- AlDyCO [R-3m, no. 166]: r2SCAN+rVV10 average volume per atom 13.0 Å3/atom
- PrGeO [R-3m]: r2SCAN+rVV10 average volume per atom 19.6 Å3/atom
- VTi2O5 [Cmcm, no. 63]: r2SCAN average volume per atom 11.4 Å3/atom
- TlEr3S [Pnma, no. 62]: r2SCAN average volume per atom 25.4 Å3/atom
- Sr6Y2Al4O15 [C2]: r2SCAN average volume per atom 14.4 Å3/atom
- cobaltite (CoAsS): r2SCAN average volume per atom 14.3 Å3/atom [experimental value: volume = 14.51 Å³/atom (diffraction)]
- Cd4TeSeS2 [I-4]: r2SCAN+rVV10 average volume per atom 28.0 Å3/atom
- La2SbS5 [Pbam]: HSE06 average volume per atom 22.7 Å3/atom
- In2Sc4O9 [P-3c1, no. 165]: PBE0 average volume per atom 12.0 Å3/atom
- Hf3SiN2 [P63/mmc, no. 194]: r2SCAN average volume per atom 13.7 Å3/atom
- double perovskite WCa3O6: r2SCAN+rVV10 average volume per atom 12.7 Å3/atom [experimental value: volume = 12.91 Å³/atom (diffraction)]
- VMgB4 [P6/mmm, no. 191]: r2SCAN average volume per atom 8.7 Å3/atom
- Ti2O(PO4)2 [C2/m]: r2SCAN average volume per atom 11.5 Å3/atom [experimental value: Ti2O(PO4)2 (P-1): volume = 14.88 Å³/atom (diffraction)]
- CdMnGa4Se8 [P-4]: r2SCAN+rVV10 average volume per atom 25.1 Å3/atom
- RuSr3NaO6 [R-3c, no. 167]: r2SCAN average volume per atom 14.0 Å3/atom [experimental value: volume = 13.94 Å³/atom (diffraction)]
- SnErLi [P63mc, no. 186]: r2SCAN average volume per atom 22.5 Å3/atom
- OsZrGe [P-62m, no. 189]: r2SCAN average volume per atom 16.6 Å3/atom
- AgNd4LiO8 [Cmmm, no. 65]: r2SCAN average volume per atom 13.9 Å3/atom
- SnTi2O6 [P42/mnm, no. 136]: r2SCAN+rVV10 average volume per atom 10.9 Å3/atom
- Zr8C4N3 [C2/m, no. 12]: r2SCAN+rVV10 average volume per atom 13.4 Å3/atom
- BaLa2O4 [Cmce]: HSE06 average volume per atom 21.3 Å3/atom
- Pt8Ho2B [Amm2, no. 38]: r2SCAN average volume per atom 17.0 Å3/atom
- N2O [Pnma, no. 62]: r2SCAN+rVV10 average volume per atom 14.5 Å3/atom
- Ni3ZrGe2 [C2/m, no. 12]: r2SCAN average volume per atom 13.8 Å3/atom